DFT results

[GW (G₀W₀@PBEsol)] orthorhombic GaVO₄ (gallium vanadium oxide) (space group Cmmm): calculated minimum vertical band gap = 1.601 eV
[vdW-DF] rhombohedral LuCuO₂ (lutetium copper oxide) (space group R-3m), P = 1.5 GPa: calculated minimum vertical band gap = 3.000 eV
[TPSS] rhombohedral ordered Mg₀.₅Zn₀.₅O (space group R3m), (0001) in-plane biaxial strain of +2.4%: calculated minimum vertical band gap = 1.660 eV [experiment: Mg0.5Zn0.5O (alloy, P63mc): band gap 4.5 eV (film)]
[PBE] cubic Ba₂HfZrO₆ (barium hafnium zirconium oxide) (space group Fm-3m), P = 6 GPa: calculated minimum vertical band gap = 3.381 eV
[LDA] rhombohedral BaTiO₃ (space group R3m), (0001) in-plane biaxial strain of -1.5%: calculated minimum vertical band gap = 2.819 eV [experiment: unstrained BaTiO3 (tetragonal, P4mm): smallest direct gap 3.05 eV (single crystal, 298 K, from k^2 extrapolation, optical absorption edge)]
[PBE] HfS2 (space group P42/nmc): calculated minimum vertical band gap = 0.863 eV
[rSCAN] tetragonal ordered In₀.₅Ga₀.₅N (space group P-4m2), +3.6% shear, axes [110] and [001]: calculated minimum vertical band gap = 0.685 eV [experiment: In0.5Ga0.5N (alloy, wurtzite, P63mc): band gap 1.75 eV (film, 295 K, optical absorption)]
[HSE06@PBE] tetragonal In₂GaBAs₄ (space group I-4), (100) in-plane biaxial strain of -1%: calculated minimum vertical band gap = 1.142 eV
[HSE06@PBE] Na2Li2OSe (space group R-3m), on the lattice of Na2Li2OTe: calculated minimum vertical band gap = 2.002 eV
[HSE06@PBE] hexagonal GeSb₄Te₇, (0001) in-plane biaxial strain of +1.5% (remark: doubtful: the step to a band edge, which was taken from another method's bands, may not hold here): calculated minimum vertical band gap = 0.194 eV
[r²SCAN0] cubic Ba₂ZrTiO₆ (barium zirconium titanium oxide) (space group Fm-3m): calculated minimum vertical band gap = 5.064 eV
[rev-vdW-DF2] trigonal ordered WSe₀.₅Te₁.₅ (space group P3m1), ε_[11-20] = +2.4%, uniaxial: calculated minimum vertical band gap = 0.744 eV
[r²SCANh] orthorhombic Na₂Se₃ (sodium selenide) (space group Cmc2₁): calculated minimum vertical band gap = 1.355 eV
[HSE06@PBE] tetragonal CaWO₄ (calcium tungsten oxide) (space group I4₁/amd): calculated minimum vertical band gap = 6.205 eV
[HSE06@PBE] rhombohedral LiAsF₆ (space group R-3), (10-10) in-plane biaxial strain of +3%: calculated minimum vertical band gap = 7.329 eV
[HSE06] orthorhombic Pb₂In₂O₅ (lead indium oxide) (space group Ima2): calculated minimum vertical band gap = 2.353 eV
[HSE06@PBE] WMoS4, sheet, -2% uniaxial strain along a shortest lattice vector: calculated minimum vertical band gap = 2.425 eV
[PBE+D3] Mg2Zn2SeTe3 (space group Pm), +3% biaxial strain in the (001) plane: calculated minimum vertical band gap = 0.711 eV
[revPBE] orthorhombic Pb₃SSeTe (space group Imm2): calculated minimum vertical band gap = 0.608 eV
[B3LYP] trigonal ZnAl₂SnO₆ (zinc aluminum tin oxide) (space group P-3m1): calculated minimum vertical band gap = 0.483 eV
[GLLB-SC] tetragonal Al₄PSbAs₂ (space group I-4): calculated minimum vertical band gap = 2.021 eV
[PBE0] ScF3 (space group Pm-3m): calculated minimum vertical band gap = 9.914 eV
[HSE06@PBE] orthorhombic GeS, (100) plane strained biaxially by +2.4%, remaining dimensions unchanged: calculated minimum vertical band gap = 2.112 eV [experiment: unstrained GeS (Pnma): smallest direct gap 1.6 eV (single crystal, room-temperature absorption)]
[HSE06@PBE] H2Mg2SiO5 (space group Imm2), -1% biaxial strain in the (001) plane: calculated minimum vertical band gap = 6.500 eV
[PBE+D3(BJ)] HAlO2 (space group Cmc21), +0.8% biaxial strain in the (010) plane: calculated minimum vertical band gap = 5.436 eV
[PBE0@PBE] hexagonal ordered Na₀.₅Li₀.₅S (space group P6₃/mmc), ε_[1-100] = -0.8%, uniaxial: calculated minimum vertical band gap = 2.670 eV
[HSE06@PBE] rutile-type SiO₂: calculated minimum vertical band gap = 7.514 eV [experiment: optical gap 8.75 eV (single crystal, 290 K, optical absorption threshold)]
[AM05+SOC] pyrite-type TiO₂ (space group Pa-3): calculated minimum vertical band gap = 1.624 eV [experiment: TiO2 (anatase, I41/amd): smallest direct gap 3.98 eV (experiment quoted from earlier work)]
[HSE06] NaAg3O2 (space group R-3m), at 7.5 GPa: calculated minimum vertical band gap = 2.573 eV
[HSE06@PBE] monoclinic Y₂Si₂O₇ (space group P2₁/m): calculated minimum vertical band gap = 7.051 eV
[PBEsol0] monoclinic TlGeBrI₂ (space group Cm): calculated minimum vertical band gap = 1.992 eV
[HSE06] In3GaO6 (space group R3), -0.8% biaxial strain in the (0001) plane: calculated minimum vertical band gap = 3.174 eV